MgCo2P2 (space group I4/mmm), Pd_Co, 1-in-10 replacement / r2SCAN / lattice parameter a: 3.768 Å / c-axis lattice parameter: 9.049 Å / average distance from the impurity site to the 4 nearest atoms: 2.358 Å / relative change in mean atomic volume: 2.596 %
Pd2Ge (space group P31m), Ag_Ge (site 2 of 2), 1-in-9 replacement / HSE06 / N(E) within ~0.4 eV of EF: 0.246 states/eV per atom
Cs5KBi2 (space group P-6m2), neutral K-on-Cs antisite (next to 3 Bi and 6 Cs), 32-atom cell, from the pure elements / PET-OMAD-S (machine-learned potential) / E_form: -0.08 eV
Mg6Ir2Rh, (0001)-oriented slab, thickness: approx. 8 Å, indexing: ordered cell, substitution: In for outermost Mg / LDA / N(E) within ~0.2 eV of EF: 0.278 states/eV per atom
L12 TiPt3 (space group Pm-3m), Sc substituting for Pt, 8.33% Sc / r2SCAN / lattice parameter a: 3.949 Å / average distance from the impurity site to the 12 nearest atoms: 2.825 Å / relative change in mean atomic volume: 2.138 %
Hf2ZrS3Se3 (space group P31m) / mTASK / electron effective mass m*: 0.61 m₀
Mo4Al4B15C (space group Cm) / PBEsol / N(E) within ~0.4 eV of EF: 0.287 states/eV per atom
HgZn2SeTe2 (space group Pm), Cd_Zn (site 4 of 4), 6.25% Cd-doped / r2SCAN / calculated largest gap near EF: 0.519 eV / calculated gap between the highest occupied and lowest unoccupied levels: 0.519 eV
anatase TiO2 (space group I41/amd) / r2SCAN / volume per atom: 11.4 Å³ per atom; vs lab value: volume = 11.35 Å³/atom (298 K, diffraction)
ZrBr2I2 (space group P-1), neutral Cu_i, 30-atom supercell, elemental reference states / PET-OMat-S (machine-learned potential) (remark: doubtful: it includes the strain energy of another functional's geometry) / E_form: 1.02 eV
ZrCoC (space group P-62m) / r2SCAN / N(E) within ~0.2 eV of EF: 0.329 states/eV per atom / spin polarization P close to the Fermi level: -37.29 % / largest on-site spin moment: 1.232 μB
InGaNSb (space group Pmn21), (100) surface, 11.5 Å film / PBEsol / E_vac − E_CBM: 4.35 eV
Hf3ZrC3N (space group Cm), neutral V_N (next to 3 Hf and 3 Zr), 48-atom supercell, elemental reference states / HSE06 (remark: doubtful: it includes the strain energy of another functional's geometry) / E_form: 3.13 eV
Cu2MnSiS4 (space group I-42m), Ga_Si, 1-in-5 replacement / r2SCAN / lattice parameter a: 5.350 Å / c-axis lattice parameter: 10.33 Å / average distance from the impurity site to the 4 nearest atoms: 2.278 Å / relative change in mean atomic volume: 0.667 %
B1 cadmium oxide, Cu_Cd, 1-in-16 replacement / HSE06 / ΔE_sub: 1.38 eV
Mg2Sn5 (space group P4/mbm), (100) surface, 5.2 Å thin film / WC / vacuum work function: 4.20 eV
RuRh3Al8 (space group Immm) / r2SCAN (remark: doubtful: the cell and its end members may not have kept one structure) / ΔH_mix relative to RuAl2 (I4/mmm) and RhAl2 (I4/mmm): 17.60 meV atom⁻¹
molybdenum phosphide (space group P3m1) / rev-vdW-DF2 / N(E) within ~0.4 eV of EF: 0.418 states/eV per atom
half-Heusler NbCoGe / r2SCAN / heat of formation: -0.52 eV per atom
SrMg3SnN4 (space group Cm), neutral V_Mg (site 3 of 3), 27-atom host supercell / MS0 / calculated largest gap near EF: 0.317 eV / calculated gap between the highest occupied and lowest unoccupied levels: 0.095 eV
GaAl2N2P (space group P3m1), Mg_Al (site 3 of 4), 1-in-16 replacement / HSE06 / ΔE_sub: 0.07 eV
HfTiGe2O8 (space group Pmmm), N substituting for O (next to 2 Ge and 1 Ti), 1 in 32 / HSE06 / calculated largest gap near EF: 3.030 eV / calculated gap between the highest occupied and lowest unoccupied levels: 3.030 eV / total spin magnetic moment of the cell: 1 μB / largest on-site spin moment: 0.750 μB
LiSc2BiO6 (space group R3), neutral V_Bi, 40-atom host supercell / HSE06 / calculated largest gap near EF: 1.503 eV / calculated gap between the highest occupied and lowest unoccupied levels: 1.503 eV / total spin magnetic moment of the cell: 5 μB / largest on-site spin moment: 0.808 μB
HfTiNi2 (space group R-3m), (11-20) surface, 4.1 Å film / PBEsol / surface energy σ: 2.03 J m⁻²